| Crystal | Symmetry | System | Method | Remark | Result | expt. |
|---|---|---|---|---|---|---|
| rhombohedral CdCN2 (cadmium cyanamide) | R-3m | - | r2SCANh | - | calculated maximum gap around the Fermi energy 3.514 eV; calculated highest occupied to lowest unoccupied eigenvalue gap 3.514 eV | - |
| cubic perovskite potassium tantalate | - | Re atom occupying a Ta lattice site, 1-in-7 replacement | PBEsol | doubtful: the moment doesn't fit the electron count, so bands are partly filled on this k-mesh | calculated maximum gap around the Fermi energy 1.284 eV; calculated highest occupied to lowest unoccupied eigenvalue gap 0.000 eV | undoped KTaO3 (Pm-3m): band gap 3.5 eV (powder, diffuse reflectance) |
| triclinic ScAgH4Cr2O10 | P-1 | - | LDA | - | calculated maximum gap around the Fermi energy 1.508 eV; calculated highest occupied to lowest unoccupied eigenvalue gap 1.508 eV | - |
| β-calcium tetraborate | - | Cd atom occupying a B lattice site (site 2 of 2), 1-in-16 replacement | PBEsol+D3 | - | calculated maximum gap around the Fermi energy 4.700 eV; calculated highest occupied to lowest unoccupied eigenvalue gap 0.327 eV | - |
| kesterite CZTSe | - | - | Hartree-Fock | - | calculated maximum gap around the Fermi energy 7.471 eV; calculated highest occupied to lowest unoccupied eigenvalue gap 7.471 eV | band gap 1.0 eV (kesterite, approximate value) |
| MgCd2HgTe4 | Amm2 | In substituting for Cd, 1 in 8 | HSE06 | - | calculated maximum gap around the Fermi energy 0.960 eV; calculated highest occupied to lowest unoccupied eigenvalue gap 0.000 eV | - |
| tetragonal MgCu2SiSe4 | I-42m | Sn atom occupying a Si lattice site, 1-in-4 replacement | LDA | - | calculated maximum gap around the Fermi energy 0.299 eV; calculated highest occupied to lowest unoccupied eigenvalue gap 0.299 eV | - |
| monoclinic Sr3CaHf4O12 | Pm | Lu atom occupying a Hf lattice site (site 2 of 2), 1-in-8 replacement | HSE06 | - | calculated maximum gap around the Fermi energy 5.549 eV; calculated highest occupied to lowest unoccupied eigenvalue gap 0.000 eV; net magnetic moment of the simulation cell (spin only) 1 μ_B; maximum spin magnetic moment on a single atom 0.197 μ_B | - |
| c-Zr3N4 | I-43d | In substituting for Zr, 1 in 12 | TM | - | calculated maximum gap around the Fermi energy 1.126 eV; calculated highest occupied to lowest unoccupied eigenvalue gap 0.000 eV | undoped Zr3N4 (cubic (c-Zr3N4), I-43d): band gap 1.6 eV |
| AgGaO2 | Pna21 | Cd substituting for Ga, 1 in 8 | HSE06 | - | calculated maximum gap around the Fermi energy 1.010 eV; calculated highest occupied to lowest unoccupied eigenvalue gap 0.000 eV; net magnetic moment of the simulation cell (spin only) 1 μ_B; maximum spin magnetic moment on a single atom 0.235 μ_B | undoped AgGaO2 (Pna21): band gap 2.19 eV (powder) |
| monoclinic LiH3O2 | C2/m | - | HSE06+D3 | - | calculated maximum gap around the Fermi energy 6.853 eV; calculated highest occupied to lowest unoccupied eigenvalue gap 6.853 eV | - |
| rhombohedral Zn7S4Te3 | R3m | Cd atom occupying a Zn lattice site (site 7 of 7), 1-in-21 replacement | r²SCAN | - | calculated maximum gap around the Fermi energy 0.540 eV; calculated highest occupied to lowest unoccupied eigenvalue gap 0.540 eV | - |
| orthorhombic ZnGaNO | Pmc21 | - | r²SCAN | - | calculated maximum gap around the Fermi energy 1.640 eV; calculated highest occupied to lowest unoccupied eigenvalue gap 1.640 eV | - |
| monoclinic Ga4AlAs2Sb3 | Cm | Se atom occupying a Sb lattice site (site 3 of 3), 1-in-9 replacement | HSE06 | - | calculated maximum gap around the Fermi energy 0.838 eV; calculated highest occupied to lowest unoccupied eigenvalue gap 0.000 eV | - |
| SrAg2Te2 | I4/mmm | - | vdW-DF3-opt1 | - | calculated maximum gap around the Fermi energy 0.506 eV; calculated highest occupied to lowest unoccupied eigenvalue gap 0.506 eV | - |
| orthorhombic BeSiN2 | Pna21 | - | DD-r2SCANH | - | calculated maximum gap around the Fermi energy 7.557 eV; calculated highest occupied to lowest unoccupied eigenvalue gap 7.557 eV | - |
| scandium aluminate perovskite | Pnma | As atom occupying an O lattice site (site 1 of 2), 1-in-24 replacement | HSE06 | - | calculated maximum gap around the Fermi energy 1.924 eV; calculated highest occupied to lowest unoccupied eigenvalue gap 1.846 eV; net magnetic moment of the simulation cell (spin only) 1 μ_B; maximum spin magnetic moment on a single atom 0.366 μ_B | - |
| In3GaSe3S | - | isolated sheet | HISS | - | calculated maximum gap around the Fermi energy 2.687 eV; calculated highest occupied to lowest unoccupied eigenvalue gap 2.687 eV | - |
| monoclinic ordered MoS0.6Se1.4 | Cm | Te atom occupying a S lattice site (site 2 of 3), 16.7% Te-doped | r2SCAN+rVV10 | - | calculated maximum gap around the Fermi energy 0.969 eV; calculated highest occupied to lowest unoccupied eigenvalue gap 0.969 eV | - |
| monoclinic Mg3Zn4O7 | C2 | - | vdW-DF | - | calculated maximum gap around the Fermi energy 2.201 eV; calculated highest occupied to lowest unoccupied eigenvalue gap 2.201 eV | - |
| trigonal RbCdCrCl6 | P312 | Ti atom occupying a Cr lattice site, 1-in-6 replacement | HSE06 | - | calculated maximum gap around the Fermi energy 2.595 eV; calculated highest occupied to lowest unoccupied eigenvalue gap 2.595 eV; net magnetic moment of the simulation cell (spin only) 16 μ_B; maximum spin magnetic moment on a single atom 2.888 μ_B | - |
| rock-salt SnTe | Fm-3m | - | HLE17 | - | calculated maximum gap around the Fermi energy 0.637 eV; calculated highest occupied to lowest unoccupied eigenvalue gap 0.637 eV | band gap 0.2 eV |
| rhombohedral Ga6AlN7 | R3m | Si atom occupying a N lattice site (site 1 of 7), 4.76% Si-doped | PBEsol | doubtful: the moment doesn't fit the electron count, so bands are partly filled on this k-mesh | calculated maximum gap around the Fermi energy 0.379 eV; calculated highest occupied to lowest unoccupied eigenvalue gap 0.000 eV | - |
| trigonal CdGeTeO6 | P312 | N atom occupying an O lattice site, 1-in-18 replacement | r2SCAN+D3(BJ)-ATM | - | calculated maximum gap around the Fermi energy 1.599 eV; calculated highest occupied to lowest unoccupied eigenvalue gap 1.599 eV | - |
| monoclinic ScIn2N3 | Cc | - | HSE06 | - | calculated maximum gap around the Fermi energy 2.309 eV; calculated highest occupied to lowest unoccupied eigenvalue gap 2.309 eV | - |
| orthorhombic Ge2N2O | Cmc21 | - | TPSS | - | calculated maximum gap around the Fermi energy 3.032 eV; calculated highest occupied to lowest unoccupied eigenvalue gap 3.032 eV | - |
| BaCa2MgSi2O8 | P-3 | S substituting for O (4-fold site), 12.5% S | evGW0@PBEsol | - | calculated maximum gap around the Fermi energy 6.553 eV; calculated highest occupied to lowest unoccupied eigenvalue gap 6.553 eV | - |
| orthorhombic Ag3PSe4 | Pmn21 | Be atom occupying a P lattice site, 1-in-4 replacement | HSE06 | - | calculated maximum gap around the Fermi energy 1.269 eV; calculated highest occupied to lowest unoccupied eigenvalue gap 0.000 eV | - |
| tetragonal Rb2MgCl2Br2 | I4/mmm | neutral vacant Mg site, 35-atom simulation cell | PBEsol | - | calculated maximum gap around the Fermi energy 4.457 eV; calculated highest occupied to lowest unoccupied eigenvalue gap 0.000 eV | - |
| monoclinic TiGeO4 | P2/c | Sb atom occupying a Ti lattice site, 1-in-4 replacement | HSE06 | - | calculated maximum gap around the Fermi energy 3.911 eV; calculated highest occupied to lowest unoccupied eigenvalue gap 0.000 eV | - |
| monoclinic Li2SnGeS4 | Cm | Ga atom occupying a Sn lattice site, 1-in-4 replacement | WC | doubtful | calculated maximum gap around the Fermi energy 0.824 eV | - |
| beta-yttrium disilicate | - | Ag atom occupying an Y lattice site, 1-in-6 replacement | HSE06 | - | calculated maximum gap around the Fermi energy 4.280 eV; calculated highest occupied to lowest unoccupied eigenvalue gap 2.042 eV; net magnetic moment of the simulation cell (spin only) 2 μ_B; maximum spin magnetic moment on a single atom 0.855 μ_B | - |